Calculated properties

At the LDA level, Ga2TeSe (R3m) shows a mean atomic volume of 26.5 Å³/atom.
According to GGA-PBE, PbGe (F-43m) has a mean atomic volume of 33.4 Å³/atom.
According to WC, cubic VNiSi (F-43m) has a mean atomic volume of 13.4 Å³/atom.
According to r²SCAN, tetragonal Ag₂InTaO₅ (P4mm) (under an applied pressure of 10 GPa) has a mean atomic volume of 13.3 Å³/atom.
At the GGA-PBE level, trigonal Li₄CS₆O (P31m) shows a mean atomic volume of 15.8 Å³/atom.
According to r²SCAN, tetragonal PbBiSbTe₄ (I-4m2) has a mean atomic volume of 35.9 Å³/atom.
At the GGA-PBE level, rhombohedral PTaSi₂ (R3m) (under an applied pressure of 8 GPa) shows a mean atomic volume of 14.9 Å³/atom.
According to r²SCAN+rVV10, rhombohedral Sn₃Si₄C₃Ge₄ (R3m) has a mean atomic volume of 18.3 Å³/atom.
According to PBE+U, tetragonal BaPbTi₂O₆ (I4mm) has a mean atomic volume of 13.9 Å³/atom.
At the MACE-MPA-0 (machine-learned potential) level, monoclinic ZrTiGe₂Si₂ (P2) (ε_biax = +1% in the (001) plane) shows a mean atomic volume of 16.4 Å³/atom.
According to GGA-PBEsol, tetragonal GeSi₂ (I-4m2) has a mean atomic volume of 20.8 Å³/atom.
At the LDA level, trigonal WMo₃N₄ (P-3m1) (+2% [1-100] uniaxial strain) shows a mean atomic volume of 9.8 Å³/atom.
According to GGA-PBEsol, In7P6As (R3m) (+1.6% biaxial strain in the (0001) plane) has a mean atomic volume of 26.4 Å³/atom.
According to PET-MAD-S 1.6+D3(BJ) (machine-learned potential), orthorhombic Cd₃SeTe₂ (Imm2) has a mean atomic volume of 32.4 Å³/atom.
At the RPBE+D4 level, luzonite Ga₃AlAs₄ (P-43m) (ε_biax = +2.4% in the (001) plane) shows a mean atomic volume of 22.8 Å³/atom.
According to GGA-PBEsol, rhombohedral CsCd₄As₃ (R-3m) has a mean atomic volume of 27.4 Å³/atom. Measurements on CsCd4As3 (P4/mmm) find a volume of 27.29 Å³/atom (200 K, diffraction).